Computed values

At the r2SCAN meta-GGA level, a (110) slab of Cs2Rh2NiS4 [Fmmm] (7.6 Å film) shows a density of states within about 0.2 eV of the Fermi level of 0.582 states/eV per atom, a spin polarisation near the Fermi level of 19.61 % and a largest spin moment on one atom of 0.498 μB.
At the HSE06 hybrid DFT level, the (010) surface of Rb2NaMnO4 [P21/m] (11.9 Å film) shows a surface energy of 0.34 J/m².
According to HSE06@PBE, AlSe [P6_3mc] has a computed band gap of 1.84 eV.
According to PBEsol+D3(BJ), the (001) surface of KTlCl4 [I41/a] (7.5 Å film) has an ionization energy of 7.48 eV.
According to DFT (PBEsol), Ba4Si2SeS7 [P1] (remark: doubtful) has a hole mass (harmonic mean over directions) of 0.589 m_e.
At the HSE06 hybrid DFT level, a neutral native Mg interstitial in Mg3MoO6 [R-3] (40-atom cell) shows a computed widest gap near the Fermi level of 2.338 eV, a computed gap between filled and empty levels of 1.505 eV and a net spin moment of the cell of 2 μB.
According to PET-OMat-S (machine-learned potential), the neutral N vacancy (site 3 of 4) in V2W3CN4 [P3m1] (40-atom cell, from the pure elements) has a formation energy of 0.73 eV.
At the r2SCAN meta-GGA level, MnGe2 [I4/mcm] shows a magnetic moment of 0.72 μB per atom.
At the HSE06 hybrid DFT level, a (10-10) slab of FeB4 [P6_3/mmc] (7.4 Å film) shows a computed band gap of 0.00 eV. As measured, bulk FeB4 (Pnnm) has a band gap of 0 eV (a metal, no gap).
At the r2SCAN meta-GGA level, Ga substituting for Ti in alpha-Ti [P63/mmc] (3.12% Ga) shows a lattice constant a of 2.926 Å, a lattice constant c of 4.630 Å, a mean distance from the doped site to its 12 nearest neighbours of 2.859 Å and a change in volume per atom of -0.745 %.
According to PET-OMat-S (machine-learned potential), a (10-10) slab of wurtzite InN (6.1 Å film) has a surface energy of 1.11 J/m².
According to HSE06 hybrid DFT, Au4InP10 [R3m] has a density of states within about 0.4 eV of the Fermi level of 0.229 states/eV per atom.